In7P6As in R3m, +1.6% biaxial strain in the (0001) plane, other dimensions held | PBE+D3(BJ) | calculated direct band gap: 0.210 eV
Na2Tl2OBr2 in I4/mmm | HSE06@PBE | calculated direct band gap: 1.635 eV
AlGa2As2Sb in Cm | HSE06@PBE | calculated direct band gap: 0.947 eV
Ga2AlN3 in P3m1, -1.6% biaxial strain in the (10-10) plane | HSE06@PBE | calculated direct band gap: 3.812 eV [experiment: Ga2AlN3 (alloy, P63mc): band gap = 4.09 eV (film, photoluminescence peak)]
SnSi3C4 in Amm2, -0.8% uniaxial strain along [100] | DFT (PBE) | calculated direct band gap: 1.283 eV
TiZrPb2O6 in P4/mmm | DFT (PBE) | calculated direct band gap: 1.643 eV
Sr2H3I in P-3m1 | GW (G0W0@PBE) | calculated direct band gap: 4.158 eV
Sn3Si3N8 in Pm, -1.2% biaxial strain in the (010) plane | revTPSS | calculated direct band gap: 1.690 eV
VScAs2Br2 in Pm, +0.5% uniaxial strain along [010] | PBE+D3(BJ) | calculated direct band gap: 0.657 eV
In2Mg3N4 in C2/c | revTPSS | calculated direct band gap: 0.147 eV
ZrSi2O6 in C222 | HSE06 hybrid DFT | calculated direct band gap: 6.965 eV
SnAg2F6 in P-31m | DFT (PBE) | calculated direct band gap: 1.416 eV